Calculated properties

TiSi2, (001) film, about 11 Å thick, with Hf for the outermost Ti by RPBE -> calculated bandgap 0.00 eV
CsCl-type cesium bromide, (1 1 0) face, 12.0 Å film by LDA+SOC -> calculated bandgap 3.72 eV [experimental value: bulk CsBr (Pm-3m): band gap = 7.3 eV]
ordered Sn₀.₅Ge₀.₅S (Pmc2₁, No. 26), freestanding sheet, 4 layers by r2SCAN+rVV10 -> calculated bandgap 0.48 eV
TiNiSi2, (100) film, about 8 Å thick (on the ordered crystal's own axes) by rSCAN -> calculated bandgap 0.00 eV
Ru2Ir (Immm), (100) surface, 9.5 Å film by RPBE -> calculated bandgap 0.00 eV
WO3 (R-3c) by PBE -> calculated bandgap 0.64 eV [experimental value: WO3 (P21/c): band gap = 2.75 eV (crystalline)]
TaNbP2 (Pc), (010) surface, 4.7 Å film by PBEsol -> calculated bandgap 0.00 eV
zinc monoarsenide (ZnAs) (Pbca, No. 61) by HSE06@PBE -> calculated bandgap 0.92 eV [experimental value: band gap = 0.9 eV (diffuse reflectance)]
disilicon dinitride oxide (Si₂N₂O), slab cut parallel to the (110) plane, about 14 Å thick by PBEsol+D3 -> calculated bandgap 3.73 eV
In₅GaTe₃Se₃, freestanding sheet by HSE06@PBE -> calculated bandgap 2.06 eV
zinc-blende aluminum phosphide by HSE06 -> calculated bandgap 2.32 eV [experimental value: band gap = 2.45 eV (300 K, indirect absorption edge)]
ordered In₀.₆Al₀.₄P₀.₂As₀.₈ (Cm, No. 8), (0 1 0) face, 4.2 Å film by PBE -> calculated bandgap 1.76 eV
Mg2ZnO3 (Immm), (001) surface, 4.5 Å film by HSE06 -> calculated bandgap 1.73 eV
Al₄GeO₈ (C2/m, No. 12) by PBE0@PBE -> calculated bandgap 6.56 eV
ordered In₀.₅Al₀.₅N, slab cut parallel to the (010) plane, about 12 Å thick (on the ordered crystal's own axes), with Y for the outermost In by HSE06@PBE -> calculated bandgap 1.90 eV
ordered Na₀.₇₅Li₀.₂₅H (Pm3̄m, No. 221) by GW (G₀W₀@PBE) -> calculated bandgap 5.59 eV
Pb2SnSeTe2 (Cm) by PBE -> calculated bandgap 0.41 eV
ilmenite-type zinc metatitanate (R3̄, No. 148), (0001) face, 9.2 Å film by HSEsol -> calculated bandgap 4.87 eV [experimental value: bulk ZnTiO3 (R-3): band gap = 3.06 eV]
rutile germanium dioxide (P4₂/mnm, No. 136), (1 0 0) face, 11.1 Å film by HSE06@PBE -> calculated bandgap 3.84 eV [experimental value: bulk GeO2 (rutile, P42/mnm): band gap = 4.6 eV (single crystal, spectroscopic ellipsometry)]
CdSiCl6 (R3) by HSE06 -> calculated bandgap 4.98 eV
ordered GaP₀.₅As₀.₂₅Sb₀.₂₅ (R3m, No. 160), (112̄0) face, 6.1 Å film by PBE -> calculated bandgap 0.32 eV
HfZr2GeO8 (P2/m) by PBE -> calculated bandgap 2.04 eV
tin selenide (SnSe), slab cut parallel to the (110) plane, about 11 Å thick by LDA -> calculated bandgap 0.00 eV
PAsO₄ (Pnma, No. 62), freestanding sheet, 1 layer by rev-vdW-DF2 -> calculated bandgap 4.27 eV
ordered NiGe₀.₅Si₀.₅ (Pmc2₁, No. 26) by PBEsol -> calculated bandgap 0.00 eV
t-hafnium oxide, (1 0 0) face, 8.9 Å film by HSE06@PBE -> calculated bandgap 4.89 eV [experimental value: bulk HfO2 (phase not stated): band gap = 5.8 eV (approximate value)]
ordered Mg₀.₇₅Zn₀.₂₅S (P4̄3m, No. 215) by HSE06 -> calculated bandgap 4.01 eV
BiSb₃Se₄Te₂ (Pm, No. 6), freestanding sheet, 2 layers by PBE+D3(BJ) -> calculated bandgap 0.49 eV
Fe₁₂SnPbBi₂ (P6̄m2, No. 187) by PBEsol -> calculated bandgap 0.00 eV
silver (Ag), (1 1 0) face, 10.0 Å film by PBEsol -> calculated bandgap 0.00 eV [experimental value: bulk Ag (Fm-3m): band gap = 0 eV (a metal, no gap)]
ordered Hf₀.₂₅Zr₀.₇₅N (Imm2, No. 44), (1 0 0) face, 6.3 Å film by PBEsol -> calculated bandgap 0.00 eV
scandium(III) selenide (Sc₂Se₃) (Pnma, No. 62), (0 1 0) face, 3.8 Å film by r2SCAN -> calculated bandgap 2.45 eV [experimental value: bulk Sc2Se3 (Fddd): band gap = 2.13 eV]